Computed values

DFT (r2SCAN) predicts that a TaAgRb2S4(010) slab (Fddd) (13.5 Å thick film) has a surface energy σ of 0.2 J/m2.
PET-OMat-S (machine-learned potential) predicts that a NiPtO2(11-20) slab (R-3m) (5.7 Å thick film) (remark: not the ground state) has a surface energy σ of 1.1 J/m2.
r2SCAN+rVV10 gives a Co2CdF6(10-10) slab (P-31m) (4.5 Å thick film) a magnetic moment of 0.7 μB per atom.
DFT (r2SCAN) gives CsCl-type PdMn (remark: not the ground state) a unit-cell edge length a of 3.110 Å. As measured, PdMn (Pm-3m) has a = 3.15 Å (diffraction).
r2SCAN+D3(BJ) gives a nanosheet of Bi2Sb4Se3Te6 (Cm) (1L) (remark: doubtful) a harmonic mean of the directional hole effective masses of 0.443 m_0.
DFT (r2SCAN) gives the (100) surface of Ni2AuIn2 (P4/mbm) (13.7 Å film) a surface energy σ of 1.4 J/m2.
PET-MAD-S 1.6 (machine-learned potential) predicts that CdZn2CuTiMg2Si2 (Amm2) has a V/N of 16 Å^3/atom.
PET-OMat-S (machine-learned potential) predicts that VAg2BaS4 (I222) has a G_Hill of 14.60 GPa, an E_Hill of 38.78 GPa, an isotropic Poisson ratio (VRH) of 0.328, a polycrystalline longitudinal sound velocity of 3.526 km s⁻¹, a transverse acoustic velocity v_T in polycrystalline form of 1.784 km s⁻¹ and a θ_D from the mean sound velocity of 206.2 K.
DFT (PBEsol) predicts that a Cu3Pd2Y2(001) slab (C2/m) (11.8 Å thick film) has a surface energy σ of 1.5 J/m2.
GAM gives Sn2Ni2ScLa (P-3m1) a density of states within about 0.4 eV of the Fermi energy of 0.789 states/eV per atom, a G_Hill of 46.57 GPa, an E_Hill of 115.7 GPa, a stiffness matrix element C11 of 155.9 GPa, a stiffness matrix element C12 of 64.71 GPa and a stiffness matrix element C13 of 38.64 GPa.
vdW-DF3-opt2 gives Hf3CoNi2Al3 (P-62m) a density of states within about 0.4 eV of the Fermi energy of 0.643 states/eV per atom.
DFT (r2SCAN) gives SrSiV2O8 (P-3) a V/N of 13 Å^3/atom.
hybrid DFT (HSE06) predicts that an ordered InAs0.8Sb0.2(100) slab (Imm2) (6.6 Å thick film) (remark: doubtful: it includes the strain energy of another functional's geometry) has a surface energy σ of 0.5 J/m2.
hybrid DFT (HSE06) gives a WTi2CaO8(100) slab (C2/m) (3.5 Å thick film) a theoretical band-gap energy of 1.8 eV.
optB88-vdW gives Cu2YLaS2Te2 (Pc) a theoretical band-gap energy of 0.5 eV.
DFT (PBEsol) gives a NiScMg(001) slab (Cmcm) (7.5 Å thick film) a density of states within about 0.2 eV of the Fermi energy of 0.918 states/eV per atom.